Calculated properties

Q: What does HSE06 give for MoPtS$_2$Te$_2$ (space group P3m1)?
A: The net magnetic moment is 0.40 μB/atom.

Q: What does PBEsol+DMFT give for Zr$_2$Ni$_4$ZnAl (space group P$\bar{3}$m1)?
A: The calculated band gap is 0.00 eV.

Task: estimate the MS1 result for rhombohedral KZn2BO3Br2 (space group R32).
Answer: volume 23.0 Å³/atom

Q: What does PBEsol give for SnGe2S6 (space group Fdd2)?
A: The static dielectric constant is 8.0.

Task: estimate the PBEsol result for Ti$_2$NbSi$_2$ (space group P4/mbm).
Answer: volume 15.0 Å³/atom

Q: What does Stillinger-Weber (force field) give for Cd$_5$HgSe$_3$Te$_3$ (space group P3m1)?
A: The volume is 30.7 Å³/atom.

Q: What does r²SCAN give for MgTaIr$_2$ (space group P4/mmm)?
A: The formation energy is -0.63 eV/atom.

Task: estimate the LDA result for SrAu$_2$In (space group R$\bar{3}$m).
Answer: volume 23.7 Å³/atom

Q: What does r²SCAN give for Sr$_2$Ta$_2$O$_7$ (space group Cmcm) (15 GPa) (remark: without LO-TO splitting)?
A: The highest zone-center phonon frequency is 963 cm-1.

Task: estimate the r2SCAN+D3(BJ) result for Na2RhO2F (space group P-3m1).
Answer: calculated smallest direct gap 2.112 eV

Task: estimate the HSE06 result for Ca2CdZn3Te6 (space group P3m1) (remark: doubtful: it includes the strain energy of another functional's geometry).
Answer: formation energy -0.88 eV/atom

Q: What does optB88-vdW give for Sr$_2$AsI (space group R$\bar{3}$m) (+1.5% uniaxial strain parallel to [1$\bar{1}$00])?
A: The calculated smallest direct gap is 1.637 eV.

Q: What does r²SCAN give for Mg2HgSSe2 (space group P3m1)?
A: The mean electron effective mass is 0.14 m_e.

Q: What does rVV10 give for HfWSi (space group Pnma)?
A: The density of states within about 0.4 eV of the Fermi level is 0.405 states/eV per atom.

Task: estimate the r²SCAN result for LuInSi$_2$O$_7$ (space group C2).
Answer: volume 12.3 Å³/atom

Q: What does LDA give for NbAu (space group Pmma)?
A: The formation energy is -0.17 eV/atom.

Task: estimate the HISS result for CuAgAl$_2$Se$_2$Te$_2$ (space group P1).
Answer: calculated smallest direct gap 2.631 eV

Task: estimate the PBEsol result for SnHgS$_2$ (space group R3m) (remark: doubtful).
Answer: mean electron effective mass 0.16 m_e

Q: What does mBEEF give for PtCo$_3$Al$_4$ (space group P4/mmm)?
A: The density of states within about 0.2 eV of the Fermi level is 0.267 states/eV per atom.

Task: estimate the PBEsol+U+SOC result for Li$_2$MnSnSe$_4$ (space group I$\bar{4}$) ((001) plane strained biaxially by +3%).
Answer: net magnetic moment 0.00 μB/atom

Task: estimate the HSE12s result for B4N2AsP (space group Pm) (remark: doubtful).
Answer: calculated smallest direct gap 1.000 eV

Task: estimate the PET-OMat-S+D3(BJ) (machine-learned potential) result for Zn2SiO4-III (space group Pnma).
Answer: volume 12.6 Å³/atom
Experiment gives Zn2SiO4 (R-3) a volume of 12.52 Å³/atom (diffraction).

Task: estimate the N12 result for Pt$_5$Si (space group P$\bar{1}$).
Answer: volume 14.8 Å³/atom

Task: estimate the SevenNet-0 (machine-learned potential) result for MgNi2In (space group P63/mmc).
Answer: bulk modulus 102 GPa